rhombohedral IrNiSi₄ (R3̄m); PET-OMat-S (machine-learned potential); bulk modulus B0: 157 GPa
trigonal Zn₆Se₅Te (P3m1); Stillinger-Weber (force field); bulk modulus B0: 73 GPa
trigonal In₂GaSbAs₂ (P3m1); DFT-PBE; bulk modulus B0: 46 GPa
B2 AuMg (Pm3̄m); BLYP; bulk modulus B0: 85 GPa
tetragonal zirconium germanate (P4̄2₁m); MACE-MPA-0+D3(BJ) (machine-learned potential); bulk modulus B0: 190 GPa [observed: ZrGeO4 (I41/a): bulk modulus 238 GPa (high-pressure angle-dispersive powder X-ray diffraction)]
W2MoCrN4 (P-3m1); SevenNet-0 (machine-learned potential); bulk modulus B0: 385 GPa
Mg3SeTe2 (Imm2); PET-MAD-S 1.6 (machine-learned potential); bulk modulus B0: 39 GPa
monoclinic YScGaN₃ (Cm); PET-OMat-S (machine-learned potential); bulk modulus B0: 135 GPa
rhombohedral ZnTiI₆ (R3̄); PET-MAD-S 1.6 (machine-learned potential); bulk modulus B0: 25 GPa
Ga2TeSe (P-6m2); PET-MAD-S 1.6+D3(BJ) (machine-learned potential); bulk modulus B0: 26 GPa
hexagonal lithium arsenide (P6₃/mmc); DFT-PBEsol; bulk modulus B0: 36 GPa
tetragonal NbAlC₂ (P4/mmm); DFT-PBEsol; bulk modulus B0: 259 GPa